Within PBEsol, Zn3Cd2Mg3Te8 in Cmm2 is found to have an E_form of -0.5 eV/atom.
Within r²SCAN+SOC, ThB6 in Pm-3m ((001) plane strained biaxially by +0.8%) is found to have an electronic density of states near the Fermi level (within about 0.2 eV) of 0.212 states/eV per atom, a strain-induced change in total energy of 2.181 meV atom⁻¹ and an average in-plane stress (tensile positive) of 4.333 GPa.
Within r2SCAN, AlIn2As3 in P3m1 is found to have a lattice constant a of 4.215 Å, a lattice parameter c of 10.34 Å, a ρ_calc of 5.023 g/cm³ and a mean nearest-neighbour distance of 2.544 Å.
WHfCSi in R3m ((0001) plane strained biaxially by -2%) was studied in PBEsol, where its volume equals 14 A^3/atom.
Ga3PSb2 in Imm2 ((010) plane strained biaxially by -2.4%) was studied in MACE-MPA-0 (machine-learned potential), where its wavenumber of the lowest-lying optical phonon at the Brillouin zone centre (negative if imaginary) equals 58.26 cm⁻¹.
AlGaY2N4 in P2/m (with the lattice vectors of Y2ScAlN4) was studied in PBE0, where its calculated smallest valence-to-conduction band gap at the same k-point equals 2.967 eV.
Within revPBE, Tl6SiGeF14 in Cmmm (remark: doubtful) is found to have a m_h* (harmonic average over directions) of 1.203 m₀.
rocksalt ZrN in Fm-3m (at a pressure of 10 GPa) was studied in LDA, where its volume equals 11 A^3/atom. Experimentally, ZrN (Fm-3m) at ambient pressure has a volume of 11.99 Å³/atom (diffraction).
layered perovskite TiLaKO4 ((001) plane strained biaxially by +1%) was studied in PBEsol, where its volume equals 14 A^3/atom. Experimentally, unstrained TiLaKO4 (P4/nmm) has a volume of 14.20 Å³/atom (298 K, diffraction).
FeV4TaO12 in Cmmm was studied in PBE (remark: not the ground state), where its calculated electronic band gap equals 0.0 eV.
Within LDA, Na4Mg2SeS3 in Fmm2 (+4.5% uniaxial strain along [010]) is found to have a calculated electronic band gap of 2.3 eV.
Within PBE+D3, AlSb in F-43m is found to have a volume of 30 A^3/atom. In the lab, it shows a volume of 28.86 Å³/atom (diffraction).
Within PBE, SnCu4P10 in R3m is found to have a calculated smallest valence-to-conduction band gap at the same k-point of 0.851 eV.
Within vdW-DF, ZnHgSTe in P3m1 (remark: doubtful: it includes the strain energy of another functional's geometry) is found to have an E_form of -0.3 eV/atom.
Sc2LaN3 in P-3m1 (with the lattice vectors of YSc2N3) was studied in MACE-MPA-0 (machine-learned potential), where its single-crystal elastic constant C44 equals 137.6 GPa.
Within r²SCAN+D3(BJ), Ga2In2Se3Te in P3m1 is found to have a volume of 28 A^3/atom.
Within PBEsol, TiO2-II in Pbcn (+2% uniaxial strain along [010]) is found to have a calculated electronic band gap of 2.6 eV. Experiment gives TiO2 (Pbcn) a band gap of 3.18 eV (powder, nanostructure, valence-loss EELS and UV-VIS diffuse reflectance).
Within vdW-DF-cx, AlIn3Cu4O8 in C2/m ((001) plane strained biaxially by -1.5%) (remark: doubtful) is found to have a m_h* (harmonic average over directions) of 3.541 m₀.
Within PBEsol, TiSiO4 in P2 (+3% strain along [001], no Poisson relaxation) is found to have a wavenumber of the lowest-lying optical phonon at the Brillouin zone centre (negative if imaginary) of 34.16 cm⁻¹.
D022 Al3Ta was studied in PET-OMat-S (machine-learned potential), where its volume equals 16 A^3/atom. In experiments on Al3Ta (I4/mmm), the volume is 15.75 Å³/atom (293 K, diffraction).
Within SevenNet-0 (machine-learned potential), YAlN2 in P3m1 is found to have an E_form of -1.2 eV/atom.
Within PBEsol, stannite-type SnZnCu2Se4 ((001) plane strained biaxially by +0.8%) is found to have a strain-induced change in total energy of 0.537 meV atom⁻¹ and an average in-plane stress (tensile positive) of 0.528 GPa.
Within PBEsol, a two-dimensional crystal of VZrHfSe6 (+1% in-plane biaxial strain) is found to have a total magnetic moment per atom of 0.2 μB/atom.
Within PET-OMat-S (machine-learned potential), Ru3Cu2NiAl6 in Cmmm is found to have a volume of 13 A^3/atom.
BiIn6Au2 in P-3m1 was studied in PBE+D3(BJ) (remark: doubtful: it includes the strain energy of another functional's geometry), where its E_form equals -0.1 eV/atom.
Ti2PbSrO6 in P4/mmm ((001) in-plane biaxial strain of +2%, no out-of-plane cell relaxation) was studied in PBE (remark: doubtful), where its m_h* (harmonic average over directions) equals 1.732 m₀.
Within PBEsol, one-dimensional long-period superstructure Cu3Pd in P4/mmm (at a pressure of 1.5 GPa) is found to have a volumetric strain of -0.822 %.
TiSnBa2O6 in P4/mmm (+1% uniaxial deformation along [100]) was studied in PET-OMat-S (machine-learned potential), where its volume equals 14 A^3/atom.
Within PBE, SnAl3Co2 in Fd-3m is found to have a lattice constant a of 11.29 Å.
Within LDA, LiF in Fm-3m (at 5 GPa) is found to have a calculated electronic band gap of 9.7 eV. In the lab, LiF (NaCl structure, Fm-3m) at ambient pressure shows a band gap of 13.6 eV.
ReW2TaSe8 in Pmm2 was studied in PBE+D3(BJ), where its lattice constant a equals 3.330 Å, its lattice parameter b equals 12.45 Å, its lattice parameter c equals 5.729 Å, its ρ_calc equals 9.554 g/cm³, its mean nearest-neighbour distance equals 2.535 Å and its d_min(Se–first shell) equals 2.515 Å.
BaSrF4 in P4/mmm was studied in PBEsol+SOC (remark: doubtful), where its m_h* (harmonic average over directions) equals 3.371 m₀.